Computed values

In$_{2}$AlGaO$_{6}$ (space group Cm, #8), (100) plane strained biaxially by +3% by PBEsol → cell volume per atom 12 Å3/atom
gallium indium aluminum oxide GaInAl2O6 (space group P-3m1, No. 164) by PBEsol → cell volume per atom 10 Å3/atom
CoSi (space group Fm-3m) by revPBE → cell volume per atom 13 Å3/atom
HfMo$_{2}$N$_{3}$ (space group C2/m, #12), [010] axis strained uniaxially by +1.6% by PET-OMat-S (machine-learned potential) → cell volume per atom 11 Å3/atom
CaCu5-type YCo$_{5}$, (0001) plane strained biaxially by -1.5% by PBEsol → cell volume per atom 13 Å3/atom [lab value: unstrained YCo5 (P6/mmm): volume = 13.88 Å³/atom (diffraction)]
zirconium(III) nitride (space group P6$_{3}$/mmc, #194), (0001) plane strained biaxially by -3% by PET-OMAD-S (machine-learned potential) → cell volume per atom 11 Å3/atom [lab value: unstrained ZrN (Fm-3m): volume = 11.99 Å³/atom (diffraction)]
Cs$_{2}$Fe$_{3}$ZrF$_{12}$ (space group R-3m, #166) by PBE → cell volume per atom 18 Å3/atom
tantalum monoarsenide (space group P-62m, #189) by LAK → cell volume per atom 21 Å3/atom
Tl$_{3}$SbS$_{3}$ (space group R3m, #160), [11-20] axis strained uniaxially by +0.75% by PBEsol → cell volume per atom 27 Å3/atom
V6FeAu (space group Pm-3) by SCAN → cell volume per atom 13 Å3/atom
Ru$_{2}$Rh$_{3}$CoAl$_{6}$ (space group Pmmm, #47) by PBE → cell volume per atom 13 Å3/atom
calcium titanium trioxide (space group R-3, #148) by r²SCAN → cell volume per atom 12 Å3/atom [lab value: CaTiO3 (Pnma): volume = 11.17 Å³/atom (298 K, diffraction)]
LuInO$_{3}$ (space group R-3c, #167) by SevenNet-0 (machine-learned potential) → cell volume per atom 14 Å3/atom
In2Al2N3P (space group Pmm2), +2.25% biaxial strain in the (001) plane by PET-OMAD-S (machine-learned potential) → cell volume per atom 15 Å3/atom
Ga$_{4}$SeS$_{3}$ (space group P3m1, #156), (0001) plane strained biaxially by +0.5% by PBEsol+D3 → cell volume per atom 22 Å3/atom
In$_{3}$GaAl$_{2}$N$_{6}$ (space group P3m1, #156), [0001] axis strained uniaxially by -3% by MACE-MPA-0+D3(BJ) (machine-learned potential) → cell volume per atom 13 Å3/atom